Computed values

Crystal & Symmetry & Method & Remark & Formation energy [eV/atom] & measured \\
\hline
Hg$_{2}$S$_{3}$Se$_{2}$TeZn$_{4}$ & C2 & r²SCAN & - & -0.61 & - \\
CuNa$_{2}$PS$_{4}$ & I-4 & optB88-vdW & doubtful: it includes the strain energy of another functional's geometry & -0.81 & - \\
Al$_{10}$NbTa & P312 & revTPSS & - & -0.19 & - \\
Al$_{3}$CoRu$_{2}$ & P4/mmm & r²SCAN & - & -0.65 & - \\
wolframite-type MgMoO4 & P2/c & optB86b-vdW & - & -2.54 & MgMoO4 (C2/m): formation enthalpy = -335.5 kcal/mol (298 K) \\
F$_{6}$GePd & R-3m & r²SCAN & doubtful: it relaxed to a cell whose proportions differ from the given one's by over 8% & -1.54 & - \\
FeSiY & P4/nmm & OFR2 & - & -0.63 & - \\
MgPdPt$_{6}$ & Fm-3m & SG4 & - & -0.31 & - \\
AlHf$_{4}$Pd & I422 & r²SCAN & - & -0.37 & - \\
Mn$_{5}$Os & Cmmm & r²SCAN & doubtful: it relaxed to a cell whose proportions differ from the given one's by over 8% & 0.01 & - \\
AsMg$_{2}$Na$_{2}$P & P4mm & LDA & doubtful: it includes the strain energy of another functional's geometry & -0.66 & - \\
HgMg$_{2}$O$_{6}$Zn$_{3}$ & P3m1 & MS2 & doubtful: it includes the strain energy of another functional's geometry & -1.67 & - \\
CaO$_{6}$SrTi$_{2}$ & R3 & MS-B86bl & - & -3.01 & - \\
NSi$_{2}$Sr$_{6}$ & Fm-3m & BLYP & doubtful: it includes the strain energy of another functional's geometry & -0.53 & - \\
BInSb$_{2}$ & P-4m2 & HSE06 & - & 0.30 & - \\
La$_{2}$SbTe & P4/mmm & LDA & - & -1.50 & - \\
MgNi2Ga & P4/mmm & PET-OMat-S (machine-learned potential) & - & -0.32 & - \\
CaCu$_{2}$Se$_{4}$Si & I-42m & r²SCAN+D3(BJ)-ATM & - & -0.79 & - \\
AgErTe2 & R-3m & PBEsol & - & -0.80 & - \\
Ge$_{4}$PbSn & P3m1 & PBEsol & - & 0.15 & - \\
Pb$_{2}$S$_{3}$SeSn$_{2}$ & Pm & PET-OMat-S (machine-learned potential) & - & -0.49 & - \\
AgCN & P6mm & RPA@r²SCAN & - & 0.49 & AgCN (R3m): formation enthalpy = 146 kJ/mol (298 K, tabulated standard enthalpy) \\
O$_{4}$Ra$_{3}$S$_{2}$Sr$_{3}$ & P-1 & PBEsol & - & -2.29 & - \\
CdHg$_{3}$Se$_{3}$Te & Cm & WC & - & -0.29 & - \\